rhombohedral RbZn2BO3Br2 (No. 155)
functional: r2SCAN meta-GGA
volume: 23.5 Å³/atom

orthorhombic MgBaTe2 (No. 62)
functional: r²SCAN+rVV10
volume: 34.8 Å³/atom

Mn5GaSe8 (F-43m)
functional: r2SCAN meta-GGA
volume: 22.1 Å³/atom

hexagonal ZrRh2Ba3O9 (No. 194)
functional: r2SCAN meta-GGA
volume: 14.0 Å³/atom

BaNbSbO6 (P-31c)
functional: r2SCAN meta-GGA
volume: 15.8 Å³/atom

monoclinic V2Ga2O7 (No. 15)
functional: r²SCAN+U
volume: 11.9 Å³/atom

orthorhombic Th2O9P2 (No. 64)
functional: r2SCAN meta-GGA
volume: 16.6 Å³/atom

2H-LiNbS2 (P63/mmc)
functional: r2SCAN meta-GGA
volume: 15.8 Å³/atom
observed: volume = 15.49 Å³/atom (diffraction)

tetragonal Fe2CaAs2 (No. 139)
functional: r2SCAN meta-GGA
volume: 18.6 Å³/atom

monoclinic ZrSrSi2O7 (No. 14)
functional: r2SCAN meta-GGA
volume: 13.4 Å³/atom
observed: volume = 13.28 Å³/atom (295 K, diffraction)

monoclinic Zr4MgO9 (No. 12)
functional: r2SCAN meta-GGA
volume: 11.8 Å³/atom

tetragonal SnNa2F6 (No. 136)
functional: r2SCAN meta-GGA
volume: 14.2 Å³/atom

hexagonal BaO (No. 194)
functional: r²SCAN+rVV10
volume: 24.6 Å³/atom

hexagonal GaScO3 (No. 185)
functional: r2SCAN meta-GGA
volume: 10.9 Å³/atom

Sr6FeTi3O14 (P4mm)
functional: r²SCAN+U
volume: 12.8 Å³/atom

orthorhombic VCdNaO4 (No. 63)
functional: r2SCAN meta-GGA
volume: 13.4 Å³/atom
observed: volume = 13.19 Å³/atom (diffraction)